| compound | space group | system | functional | remark | calculated energy band gap [eV] | measured |
|---|---|---|---|---|---|---|
| monoclinic Pb2VO8Se2Cl | P2_1 | geometry optimized with r2SCAN | CAM-B3LYP | - | 5.37 | Pb2VO8Se2Cl (monoclinic): band gap = 2.41 eV |
| NaInSe2 | R-3m | on the r2SCAN structure | r2SCANh | - | 2.00 | - |
| spinel tin nitride | Fd-3m | - | r2SCANh | - | 1.69 | band gap = 1.6 eV (powder, soft X-ray absorption and emission spectroscopy) |
| LuFe2O4 | R-3m | - | DFT-LDA | - | 0.00 | optical gap = 0.5 eV (roughly, the onset of charge transfer from Fe²⁺ to Fe³⁺, at an unstated temperature, from optical transmittance, on a single crystal) |
| K2Te | Fm-3m | on the r2SCAN+rVV10 structure | G0W0 from PBE | - | 3.80 | - |
| monoclinic MgGa2S4 (magnesium thiogallate) | C2/c | - | r2SCANh | - | 3.31 | - |
| scheelite-type barium molybdate | I4_1/a | geometry optimized with r2SCAN | PBEsol-1/2 | - | 5.29 | optical gap = 4.47 eV (scheelite, powder, ball-milled 30 min at 850 rpm, crystallite size 27 nm, UV-Vis absorption) |
| HoCoO3 | Pnma | on the r2SCAN+U structure | HISS | 4f levels left out | 4.15 | - |
| scheelite-type sodium periodate | - | - | HSE06 hybrid DFT | - | 4.10 | - |
| SrBi2Nb2O9 | Cmc21 | - | vdW-DF3-opt2 | - | 2.40 | band gap = 3.43 eV (orthorhombic) |
| alpha-sodium thiophosphate | - | - | optB88-vdW | - | 2.12 | band gap = 4.05 eV (powder, UV-vis diffuse reflectance) |
| beta-sodium disulfide | - | - | r2SCAN0 | - | 3.32 | - |
| monoclinic SrHI3O9 | P2_1/c | geometry optimized with r2SCAN | LC-ωPBE | - | 9.80 | - |
| scheelite yttrium lithium fluoride | - | - | GGA-PBE | - | 7.94 | optical gap = 10.7 eV (single crystal, reflection spectra) |
| triclinic Ta2Tl4S11 | P-1 | at the r2SCAN+rVV10 geometry | G0W0 from r2SCAN, plus r2SCAN's shift by spin-orbit coupling | - | 2.39 | - |
| monoclinic Ca4PrO(BO3)3 (praseodymium calcium oxyborate) | Cm | - | r2SCANh | 4f levels left out | 5.86 | - |